Simulation summary

| crystal | space group | case | measured | theory | remark | result |
|---|---|---|---|---|---|---|
| Cu2O | Pn-3m | -1.2% biaxial strain in the (111) plane | unstrained Cu2O (Pn-3m): band gap = 2.17 eV (300 K, direct) | r2SCANh | - | calculated smallest direct gap 1.527 eV |
| dhcp silver | - | uniaxial [1-100] strain of +1.5% | - | GGA-PBEsol | without LO-TO splitting | highest zone-center phonon frequency 180 cm-1 |
| Ge1 N4 Si1 Zn2 | P21, No. 4 | biaxial ε∥ = +0.5%, (001) plane | - | HSE06@PBE | - | calculated smallest direct gap 4.285 eV |
| Bi1 Li2 O6 Sb1 | R3, No. 146 | biaxial ε∥ = -0.8%, (0001) plane | - | PET-OMAD-S (machine-learned potential) | - | volume 11.8 Å³/atom |
| GeSSe | - | sheet, +1.2% uniaxial strain in its plane, at right angles to a shortest lattice vector | - | GGA-PBE | doubtful | electron affinity 5.61 eV |
| B7 N8 Sc1 | P-6m2, No. 187 | - | - | LDA | doubtful: it includes the strain energy of another functional's geometry | formation energy -0.79 eV/atom |
| orthorhombic tridymite (silica) | C2221, No. 20 | uniaxial [100] strain of -0.75% | unstrained SiO2 (P42/mnm): optical gap = 8.75 eV (single crystal, 290 K, optical absorption threshold) | WC | - | calculated smallest direct gap 5.839 eV |
| Pb1 Sb1 | P-6m2, No. 187 | lattice fixed to that of PbBi | - | LDA | - | density of states within about 0.2 eV of the Fermi level 0.570 states/eV per atom; mean Fermi velocity 10.99 10⁵ m/s |